First-principles data

formula  space group  case  method  calculated band gap [eV]  measured
cobalt tungsten phosphide (CoWP)  Pnma  (001) slab, d$_{slab}$ = 6.7 Å  DFT-PBE  0.00  -
orthorhombic GeS  Pnma  sheet, 2 layers  rev-vdW-DF2  1.40  GeS (Pnma): band gap 1.6 eV (nanostructure, 60 layers, absorption edge)